Simulation summary

DFT-PBEsol run on tetragonal MnNaP (space group P4/nmm, tetragonal), under biaxial strain of -0.5% in the (100) plane finished: N(E) within ~0.2 eV of EF = 0.522 states/eV per atom, electron spin polarization in an energy window around EF = -35.84 %, max. atomic spin moment ms = 1.299 Bohr magnetons, total energy per atom referenced to zero strain = 0.117 meV/atom, mean in-plane stress (negative in compression) = -0.285 GPa; vs measured: unstrained MnNaP (P4/nmm): ordered moment = 3.63 μB (for Mn, at 15 K, by neutron diffraction)
DFT-r2SCAN run on TiGeSi (space group F222) finished: N(E) within ~0.2 eV of EF = 0.346 states/eV per atom
DFT-PBEsol run on NbMoCr2Al2C2 (space group P3m1) finished: N(E) within ~0.2 eV of EF = 0.594 states/eV per atom
DFT (LDA) run on CuSnO2 (space group P4mm), at 2 GPa finished: N(E) within ~0.2 eV of EF = 0.433 states/eV per atom, ⟨vF⟩ = 3.374 10⁵ m/s
DFT-PBEsol run on monoclinic In4N2PSb (space group Cm, monoclinic), under biaxial strain of +2% in the (001) plane finished: N(E) within ~0.2 eV of EF = 0.247 states/eV per atom, total energy per atom referenced to zero strain = 4.582 meV/atom, mean in-plane stress (negative in compression) = 1.750 GPa
DFT-r2SCAN run on fluorite-type lutetium dihydride (space group Fm-3m, cubic), under biaxial strain of -2% in the (001) plane finished: N(E) within ~0.2 eV of EF = 0.180 states/eV per atom, ⟨vF⟩ = 7.708 10⁵ m/s, total energy per atom referenced to zero strain = 5.121 meV/atom, mean in-plane stress (negative in compression) = -3.389 GPa
DFT-PBE run on tetragonal BiPt2 (space group P4/nmm, tetragonal) finished: N(E) within ~0.2 eV of EF = 0.501 states/eV per atom
r²SCAN+rVV10 run on monoclinic TiZrSiGe (space group Pm, monoclinic), external pressure of 9 GPa finished: N(E) within ~0.2 eV of EF = 0.229 states/eV per atom
SCAN run on α-manganous sulfide (remark: not the ground state) finished: N(E) within ~0.2 eV of EF = 0.252 states/eV per atom, ⟨vF⟩ = 4.383 10⁵ m/s, electron spin polarization in an energy window around EF = 35.43 %, max. atomic spin moment ms = 4.427 Bohr magnetons; vs measured: ordered moment = 5 μB (α, for Mn, low temperature, neutron diffraction)
DFT-PBEsol run on Ba2PdO3 (space group Immm) finished: N(E) within ~0.2 eV of EF = 0.155 states/eV per atom
PBE+D3 run on trigonal Bi2HgSrBa (space group P3m1, trigonal) (remark: doubtful) finished: N(E) within ~0.2 eV of EF = 0.160 states/eV per atom
DFT-PBE run on purple gold (AuAl2) finished: N(E) within ~0.2 eV of EF = 0.305 states/eV per atom, ⟨vF⟩ = 11.00 10⁵ m/s
rVV10 run on monoclinic Ni3PtSi4 (space group Pm, monoclinic) finished: N(E) within ~0.2 eV of EF = 0.325 states/eV per atom
DFT-r2SCAN run on SnVSe4, two-dimensional (2D) nanosheet (remark: doubtful) finished: N(E) within ~0.2 eV of EF = 0.358 states/eV per atom, electron spin polarization in an energy window around EF = 63.87 %, max. atomic spin moment ms = 1.267 Bohr magnetons
DFT-r2SCAN run on hexagonal SiSn (space group P6_3/mmc, hexagonal) finished: N(E) within ~0.2 eV of EF = 0.476 states/eV per atom, ⟨vF⟩ = 10.89 10⁵ m/s, VRH shear modulus G = 26.51 GPa, Hill Young's modulus EH = 70.36 GPa, single-crystal elastic constant C11 = 92.56 GPa, single-crystal elastic constant C12 = 41.84 GPa
DFT-r2SCAN run on rhombohedral TiSnC2 (space group R-3m, rhombohedral), constrained to the SnTiN2 lattice finished: N(E) within ~0.2 eV of EF = 0.429 states/eV per atom, ⟨vF⟩ = 4.947 10⁵ m/s
AM05 run on orthorhombic InAuCuZr2 (space group Cmmm, orthorhombic) finished: N(E) within ~0.2 eV of EF = 0.646 states/eV per atom
LAK run on monoclinic Al2NiCo (space group Pm, monoclinic) finished: N(E) within ~0.2 eV of EF = 0.536 states/eV per atom, electron spin polarization in an energy window around EF = -34.54 %, max. atomic spin moment ms = 1.333 Bohr magnetons
DFT-r2SCAN run on hcp elemental tantalum finished: N(E) within ~0.2 eV of EF = 1.232 states/eV per atom, ⟨vF⟩ = 5.007 10⁵ m/s
DFT-PBE run on Mn6Cd2CN (space group P4/mmm) (remark: doubtful) finished: N(E) within ~0.2 eV of EF = 0.698 states/eV per atom
DFT-PBEsol run on half-Heusler CuMgSb (space group F-43m, cubic), under biaxial strain of -1.5% in the (001) plane finished: N(E) within ~0.2 eV of EF = 0.141 states/eV per atom, total energy per atom referenced to zero strain = 3.800 meV/atom, mean in-plane stress (negative in compression) = -2.004 GPa
r²SCAN+SOC run on CsCl-type AgSc finished: N(E) within ~0.2 eV of EF = 0.708 states/eV per atom, ⟨vF⟩ = 5.176 10⁵ m/s
DFT (LDA) run on tetragonal CoLa2O4 (space group I4/mmm, tetragonal) finished: N(E) within ~0.2 eV of EF = 0.394 states/eV per atom, electron spin polarization in an energy window around EF = -70.56 %, max. atomic spin moment ms = 1.326 Bohr magnetons; vs measured: CoLa2O4 (phase not stated): ordered moment = 2.9 μB (single crystal, for Co, same in both magnetic phases, not corrected for zero-point reduction, neutron diffraction)
DFT-PBE run on BaMo2As2 (space group I4/mmm) finished: N(E) within ~0.2 eV of EF = 0.660 states/eV per atom
DFT-PBE run on dhcp aluminium, +2.25% shear, axes [1-100] and [11-20] finished: N(E) within ~0.2 eV of EF = 0.408 states/eV per atom, ⟨vF⟩ = 12.96 10⁵ m/s, total energy per atom referenced to zero strain = 0.634 meV/atom, shearing stress (τ) = 0.580 GPa
RPBE run on trigonal Ga2NP (space group P3m1, trigonal) finished: N(E) within ~0.2 eV of EF = 0.083 states/eV per atom
MS2 run on trigonal Hg3S2Se (space group P-3m1, trigonal) (remark: doubtful) finished: N(E) within ~0.2 eV of EF = 0.421 states/eV per atom
r²SCAN+D4 run on tetragonal Cu5Mg2 (space group I4/mmm, tetragonal), under biaxial strain of +3% in the (001) plane finished: N(E) within ~0.2 eV of EF = 0.324 states/eV per atom
DFT-r2SCAN run on trigonal SnSi7 (space group P3m1, trigonal), +3.6% strain along the [0001] axis, no transverse cell relaxation finished: N(E) within ~0.2 eV of EF = 0.080 states/eV per atom, total energy per atom referenced to zero strain = 17.00 meV/atom, stress along the uniaxial loading direction (positive for tension) = 6.697 GPa
DFT (LDA) run on TaAsI (space group P3m1) finished: N(E) within ~0.2 eV of EF = 0.672 states/eV per atom, ⟨vF⟩ = 4.205 10⁵ m/s
DFT-PBE run on hexagonal molybdenum (space group P6_3/mmc, hexagonal) finished: N(E) within ~0.2 eV of EF = 1.280 states/eV per atom
DFT-r2SCAN run on tetragonal VTiHf2N4 (space group P4mm, tetragonal), external pressure of 2 GPa finished: N(E) within ~0.2 eV of EF = 0.488 states/eV per atom